DFT results

crystal & symmetry & case & functional & result & measured \\
\hline
Cd6Te5S & Cm & - & DD-r2SCANH with spin-orbit coupling & offset of the lowest direct gap above the band gap computed with DD-r²SCANH 0.00 eV & - \\
CsScTe4 & I41/a & - & r2SCAN+rVV10 & formation energy from the elements -0.8 eV atom⁻¹ & - \\
Mn6Ge & P2_1/m, No. 11 & - & DFT-r2SCAN & crystal density 6.55 g/cm³; energy above the lowest-energy combination of other phases 38 meV per atom; crystal binding energy relative to isolated atoms 3.38 eV atom⁻¹; DOS at EF 0.72 per eV per atom & - \\
NiPtO3 & P21/c & - & r2SCAN+U & formation energy from the elements -0.9 eV atom⁻¹ & - \\
hexagonal manganese arsenide(10-10) surface & - & slab: large & BEEF-vdW, on RPBE's structures & O adsorption energy (BEEF-vdW) 0.07 eV & - \\
BaPdGe & P213 & (100) surface & DFT-r2SCAN & surface energy σ 0.9 J/m^2 & - \\
Mo8WRb8Sb6TeO48 & C2, No. 5 & gap: HSE06 & the Bethe-Salpeter equation (on r2SCAN's bands) & BSE-calculated electron–hole binding energy of the lowest-lying spin-singlet exciton 0.602 eV; total oscillator strength of the lowest bright exciton 0.16 per nm³; f_osc (first bright exciton, optimal polarization) 0.5 per nm³; energy of the lowest singlet exciton relative to the lowest triplet 299.2 meV & - \\
RhTiZr & Amm2, No. 38 & - & DFT-r2SCAN & volume 18 Å³/atom & - \\
WZnMgO5 & C2/c, No. 15 & - & DFT-r2SCAN & volume 14 Å³/atom & - \\
Pt5RhGe2 & P-1, No. 2 & species: O2 & DFT-r2SCAN & energy liberated on incorporation of O2 4.17 eV per molecule; gravimetric O2 uptake in the first step 2.6 % & - \\
Li3Cu(SO4)2·2H2O & P1 & gap: HSE06 & the Bethe-Salpeter equation (on r2SCAN's bands) & BSE-calculated electron–hole binding energy of the lowest-lying spin-singlet exciton 2.021 eV; E(first bright exciton) − E(S1) 1403 meV; energy of the first non-dark singlet exciton relative to the lowest singlet 0.000 meV; energy of the lowest singlet exciton relative to the lowest triplet 682.7 meV & - \\
ZnN2H4 & I-43m, No. 217 & - & DFT-r2SCAN & crystal density 1.96 g/cm³; energy above the lowest-energy combination of other phases 21 meV per atom; crystal binding energy relative to isolated atoms 3.25 eV atom⁻¹ & ZnN2H4 (phase not stated): density 2.13 g/cm³ (298 K, amorphous powder) \\
Li2CaMo6Se8 & P-1 & - & DFT-r2SCAN & magnetization M 0.0 Bohr magnetons per atom & - \\
Ti4PdZnGa10 & P4/mmm & - & DFT-r2SCAN & volume 15 Å³/atom & - \\
Bi3K4SbO12 & P-1, No. 2 & - & DFT-r2SCAN & formation energy from the elements -1.4 eV atom⁻¹ & - \\
Ti4C3Bi & C2/m, No. 12 & - & DFT-r2SCAN & formation energy from the elements -0.8 eV atom⁻¹ & - \\
K6H4O & R-3c, No. 167 & - & r2SCAN+rVV10 & compression modulus 13 GPa & - \\
Ni5BeGe3 & P63/mcm & (10-12) surface, no spin & DFT-r2SCAN & work function φ 4.6 eV & - \\
ordered Li2Te0.5Se0.25S0.25 & I4/mmm, No. 139 & - & DFT-r2SCAN & crystal density 2.96 g/cm³; energy above the lowest-energy combination of other phases 32 meV per atom; crystal binding energy relative to isolated atoms 3.19 eV atom⁻¹ & - \\
Mg13RuRh6Cu21In & R3 & (0001) surface & RPBE & ΔE_C (RPBE) 2.33 eV & - \\
Ir4LaCsSi4 & P4/nmm, No. 129 & - & DFT-r2SCAN & magnetization M 0.0 Bohr magnetons per atom & - \\
Hf5Sb3As & P6_3/mcm, No. 193 & - & DFT-r2SCAN & volume 21 Å³/atom & - \\
TcAuCu7Tl23Br48 & P-1, No. 2 & - & r2SCAN+U+rVV10 & volume 30 Å³/atom & - \\
Mg3CaSe4 & P-3m1, No. 164 & As-on-Se substitution & r2SCAN, against HSE06's band edges & donor ionization energy ΔED from the conduction band edge 2.57 eV; acceptor transition level of the dopant relative to the valence-band maximum 0.90 eV; deepest defect energy level (above the VBM or below the CBM, whichever is closer) 0.90 eV & - \\
ordered Tl4Al2SiTe1.5Se5.5 & P1, No. 1 & - & r2SCAN+rVV10 & elastic shear modulus 7 GPa; modulus of elasticity in tension 18 GPa & - \\
AgIn5Hf2B8O24 & P6_3/m, No. 176 & - & DFT-r2SCAN & computed minimum vertical gap between the valence and conduction bands 2.40 eV & - \\
Tl2HoCa & P4/mmm, No. 123 & - & DFT-r2SCAN & formation energy from the elements -0.5 eV atom⁻¹ & - \\
BiCs3Se4 & P2_12_12_1, No. 19 & - & r2SCAN+rVV10 & elastic shear modulus 6 GPa; modulus of elasticity in tension 17 GPa & - \\
Ti2Zn5Al & I4/mmm & - & DFT-r2SCAN & magnetization M 0.0 Bohr magnetons per atom & - \\
TaAu2LiO4 & C2/c, No. 15 & - & DFT-HSE06 & computed minimum vertical gap between the valence and conduction bands 2.38 eV; computed band gap with SOC 2.01 eV; crystal density 10.29 g/cm³; energy above the lowest-energy combination of other phases 83 meV per atom & - \\
ordered Li2SrGe0.8Si0.2O4 & I-4, No. 82 & - & DFT-r2SCAN & computed energy band gap 5.1 eV & - \\
SbAsO3 & Cc, No. 9 & - & r2SCAN+rVV10 & volume 17 Å³/atom & SbAsO3 (P21/c): volume 16.33 Å³/atom (diffraction) \\